r²SCAN gives Ba5(BO3)3Cl in C2221 a mean atomic volume of 17.2 Å3/atom.

r2SCAN+rVV10 predicts that NiIn2Te4 in R-3m has a shear elastic modulus of 16 GPa and an E-modulus of 41 GPa.

r2SCAN+rVV10 gives barium titanium borate (BaTi(BO3)2) in R-3 an E_form of -3.09 eV/atom.

In experiments on VN (Fm-3m), the work function is 3.56 eV. r²SCAN gives the (11-22) surface of WC-type VN in P-6m2 an electron work function of 3.28 eV.

r²SCAN predicts that the (1 0 1) surface of MoNi in P4/nmm (spin polarisation off) has a surface formation energy of 2.76 J/m2.

r²SCAN predicts that the (0 0 1) surface of B-phase vanadium dioxide has a surface formation energy of 0.58 J/m2.

r²SCAN predicts that the (02-21) surface of ZnGe(NH3)2S3 in R3 (remark: may be polar) has a surface formation energy of 0.27 J/m2.

AFQMC on the volume (against r2SCAN+rVV10) predicts that Fr2Te in Fm-3m has a relative change in cell volume on going from DFT to auxiliary-field QMC of -0.2 %.

r2SCAN+rVV10 gives CaIn2Te4 in P4/nbm a bulk modulus B of 29 GPa.

r2SCAN+U predicts that Ba2CuSbO6 in Fm-3m has an E_form of -2.06 eV/atom.

r2SCAN+rVV10 gives Zn2TiTe4 in Pnnm a mean atomic volume of 27.5 Å3/atom.

r²SCAN gives MgScN in P3m1 a largest local moment of 0.05 Bohr magnetons, a saturation magnetization of 0.03 T and a spin polarization ratio at the Fermi energy (absolute value) of 1 %.

r²SCAN gives Sr3O2(SO4) in P-1 a mean atomic volume of 15.1 Å3/atom.

Measurements on MnO (Fm-3m) find a formation enthalpy of -92 kcal/mol (manganosite, 298 K). r2SCAN+U predicts that rock-salt MnO in Fm-3m has an E_form of -1.97 eV/atom.

r²SCAN predicts that Cu3MgAl2O6 in C2/m has a crystallographic density D_x of 4.90 g cm⁻³, a formation energy with respect to competing phases of 28 meV atom⁻¹, an energy of cohesion of 5.26 eV/atom and a total DOS at the Fermi energy of 0.11 per eV per atom.

Experimentally, Cs2S (Pnma) has a volume of 39.93 Å³/atom (diffraction). r2SCAN+rVV10 gives cesium sulfide (Cs2S) in P63/mmc a mean atomic volume of 43.9 Å3/atom.